When tetragonal Pb3Zn3S2Te4 (No. 99) (fixed Pb3Cd3S2Te4 cell) is calculated with HSEsol, the calculated E_g is 0.00 eV. When triclinic C8H9NOTe (No. 2) (P = 1.5 GPa) is calculated with r2SCAN+D3(BJ), the calculated E_g is 2.59 eV. When Cd6S2SeTe3 (Cm) (-2% biaxial strain in the (001) plane) is calculated with HSEsol, the calculated E_g is 1.06 eV. When monoclinic Ga5NPAs3 (No. 8) (P = 2 GPa) is calculated with hybrid DFT (HSE06), the calculated E_g is 0.78 eV. When tetragonal K3Mg2F7 (No. 139) is calculated with DD-RSH-CAM, the calculated E_g is 13.56 eV. We ran hybrid DFT (HSE06) on tetragonal Zr3In2Ga (No. 123) ([100] axis strained by -2.25%, remaining dimensions unchanged) and found that its calculated E_g is 0.00 eV. When Al (Fm-3m) (+1.12% shear strain between [001] and [110]) is calculated with DFT (LDA), the calculated E_g is 0.00 eV. In the lab, unstrained Al (Fm-3m) shows a band gap of 0 eV (a metal, no gap). When orthorhombic Ca2AsN3 (No. 36) is calculated with hybrid DFT (HSE06), the calculated E_g is 3.94 eV. When monoclinic CaMgAl2O5 (No. 8) is calculated with hybrid DFT (HSE06), the calculated E_g is 4.85 eV. We ran DD-r2SCANH on monoclinic C10H8N2 (No. 14) and found that its calculated E_g is 5.64 eV. We ran AM05 on SnSiO4 (Cmmm) and found that its calculated E_g is 1.58 eV. When orthorhombic SrSn2Se3 (No. 71) (-2.4% strain applied along the [010] axis) is calculated with DFT (r2SCAN), the calculated E_g is 0.73 eV. We ran HSE06+D3(BJ) on triclinic C30H15IN9 (No. 1) and found that its calculated E_g is 0.47 eV. We ran LAK on tetragonal Y2ZrIr3 (No. 123) (+1% biaxial strain parallel to (001)) and found that its calculated E_g is 0.00 eV. We ran SOGGA11 on Cu2Al (I4/mmm) and found that its calculated E_g is 0.00 eV. When monoclinic C2H8N4O3 (No. 14) is calculated with TASK, the calculated E_g is 6.73 eV. We ran HSE12s on monoclinic Cu4Ag2PdIn3Sn2 (No. 6) and found that its calculated E_g is 0.00 eV. We ran DFT (r2SCAN) on tetragonal LaAlO (No. 129) (+1% biaxial strain parallel to (001)) and found that its calculated E_g is 0.00 eV. When trigonal MoReGaC (No. 164) is calculated with DFT-PBEsol, the calculated E_g is 0.00 eV. We ran HISS on Pt2NiSi3 (R3m) and found that its calculated E_g is 0.00 eV. When orthorhombic ZnSnP14 (No. 62) (-1.5% strain applied along the [010] axis) is calculated with DFT-PBEsol, the calculated E_g is 0.62 eV. Measurements on unstrained ZnSnP14 (Pnma) find a band gap of 1.6 eV. We ran hybrid DFT (HSE06) on hexagonal ScBiIn2O6 (No. 187) and found that its calculated E_g is 2.11 eV. We ran rVV10 on tetragonal CaAuGa6 (No. 123) (P = 20 GPa) and found that its calculated E_g is 0.00 eV. We ran DFT (r2SCAN) on monoclinic B6As5Sb (No. 8) and found that its calculated E_g is 1.06 eV. When C9H7As3 (P-1) is calculated with DFT (r2SCAN), the calculated E_g is 0.96 eV. When orthorhombic NbTe2 (No. 42) is calculated with r2SCAN+D3(BJ), the calculated E_g is 0.00 eV. Experimentally, NbTe2 (phase not stated) has a band gap of 0 eV (metallic, no gap). When tetragonal CaAuLi3 (No. 107) is calculated with WC, the calculated E_g is 0.00 eV. When monoclinic Ca2LaInS4 (No. 10) (-1.2% biaxial strain parallel to (001)) is calculated with r2SCAN0, the calculated E_g is 1.12 eV. We ran DFT (LDA) on cubic CoIrAl (No. 216) and found that its calculated E_g is 0.00 eV. We ran hybrid DFT (HSE06) on Lu2S2Te (Immm) (on the lattice of Y2S2Te) and found that its calculated E_g is 2.71 eV. When hexagonal LuTi3N4 (No. 194) is calculated with hybrid DFT (HSE06), the calculated E_g is 0.00 eV. When rhombohedral CaPt4In2Sn (No. 166) is calculated with HSE03, the calculated E_g is 0.00 eV.